Simulation summary

1. ordered WSe1.5Te0.5 (C2/m): vdW-DF-cx hole mass (harmonic mean over directions) 1.004 m_e
2. cadmium dichloride, S incorporated on the Cl sublattice (S_{Cl}) in a sheet, 1/24 substitution: DFT (LDA) net spin moment of the cell 1 μB, largest spin moment on one atom 0.745 μB
3. AuCuSn2, (10-10) film, about 7 Å thick, with Ga for the outermost Sn: revPBE work function 4.07 eV
4. Rb2LiFeF6 (P-3m1), (11-20)-oriented surface, slab thickness = 12.1 Å: DFT-PBE electron affinity 4.68 eV
5. Ag2In5 (C2/m): DFT-PBEsol elastic Debye temperature 93.22 K
6. cadmium diphosphide (Pna2_1), neutral Li at an interstitial site (Li_{i}), P-rich limit, 24-atom supercell: PBE+D3(BJ) (remark: doubtful: it includes the strain energy of another functional's geometry) formation energy 0.03 eV
7. ordered Ta0.75Nb0.25 (Fm-3m), W incorporated on the Ta sublattice (W_{Ta}) (next to 4 Nb and 4 Ta), 1/24 substitution: SCAN density of states within about 0.4 eV of the Fermi level 1.250 states/eV per atom
8. YLuScAlO6 (R3): DFT-PBEsol bulk modulus 171 GPa
9. 4H-carborundum: DFT-PBE lattice constant a 3.094 Å, lattice constant c 10.13 Å, density 3.171 g/cm³, mean distance to the nearest neighbour 1.894 Å, mean distance from C to its 4 nearest neighbours 1.896 Å; vs experimental value: a = 3.073, c = 10.115 Å (4H), density = 3.21 g/cm³ (4H)
10. hexagonal lanthanum trichloride, neutral Cl-site vacancy (V_{Cl}), 24-atom supercell: DFT-r2SCAN net spin moment of the cell 1 μB, largest spin moment on one atom 0.132 μB
11. D022 tantalum trialuminide, (100)-oriented surface, slab thickness = 7.7 Å: DFT-PBE work function 4.35 eV; vs experimental value: TaAl3 (phase not stated): work function = 3 eV (1500 K, approximate)
12. metallic rhodium (Fm-3m), (001)-oriented surface, slab thickness = 17.2 Å: DFT (LDA) density of states within about 0.2 eV of the Fermi level 1.472 states/eV per atom
13. Cd3S2Se (P3m1), (11-20)-oriented surface, slab thickness = 4.3 Å: PET-MAD-S 1.6 (machine-learned potential) surface energy 0.35 J/m2
14. zinc-blende mercury(II) selenide: DFT-PBE lattice constant a 6.266 Å, density 7.547 g/cm³, mean distance to the nearest neighbour 2.713 Å, shortest distance between two atoms 2.713 Å; vs experimental value: a = 6.07 Å (zinc blende, 300 K), density = 8.3 g/cm³ (tiemannite)
15. Mg3CdZn2O6 (Pm), neutral Zn-site vacancy (V_{Zn}) (site 2 of 2), 24-atom supercell: DFT-PBE mean outward shift of the defect site's first shell of neighbours 0.232 Å, largest shift of a host atom 0.273 Å
16. hafnium chloronitride (R-3m), O incorporated on the Cl sublattice (O_{Cl}), (0001) biaxial strain ε_∥ = +1.6% (ordered-cell indexing), 12.5% O: DFT (LDA) net spin moment of the cell 0.987 μB, largest spin moment on one atom 0.330 μB
17. Pb4S2SeTe (R3m), (11-20)-oriented surface, slab thickness = 4.4 Å: r2SCAN0 calculated band gap 2.98 eV
18. IrNiSi2 (Pmm2), (110)-oriented surface, slab thickness = 4.5 Å: DFT (LDA) (remark: doubtful: it includes the strain energy of another functional's geometry) surface energy 1.73 J/m2
19. tantalum disulphide (R-3m), free-standing 2D crystal, 2L: DFT (LDA) work function 5.35 eV; vs experimental value: TaS2 (P63/mmc): work function = 5.6 eV
20. Pt6Si2Ge (P-6): rSCAN density of states within about 0.4 eV of the Fermi level 0.194 states/eV per atom
21. Zr2TiPdSi4 (Pm): DFT-PBEsol density of states within about 0.4 eV of the Fermi level 0.434 states/eV per atom
22. antimony(III) selenide (Pnma): PBEsol+D3 hole mass (harmonic mean over directions) 0.417 m_e
23. Rb2PtC2 (P-3m1), (11-20)-oriented surface, slab thickness = 5.5 Å: HSE06@PBE electron affinity 0.62 eV
24. In3AlGa2P3As3 (P31m), (10-10)-oriented surface, slab thickness = 18.5 Å: PBE+D3(BJ) surface energy 0.56 J/m2